Computed values

Calculations on Cr2Ru in Fd-3m (at 3 GPa) with CHGNet 0.3.0 (machine-learned potential) yield an atomic volume of 12.2 Å³ per atom. Calculations on V₈Zn in I4/mmm, No. 139 with r²SCAN yield an atomic volume of 13.4 Å³ per atom. With PBEsol, we obtain for Ge₂Si₂C in Imm2, No. 44 (external pressure of 8 GPa) an atomic volume of 15.8 Å³ per atom. With LDA, we obtain for chalcopyrite CuInS2 in I-42d (at 6 GPa) an atomic volume of 19.0 Å³ per atom. Experiment gives CuInS2 (I-42d) at ambient pressure a volume of 21.22 Å³/atom (diffraction).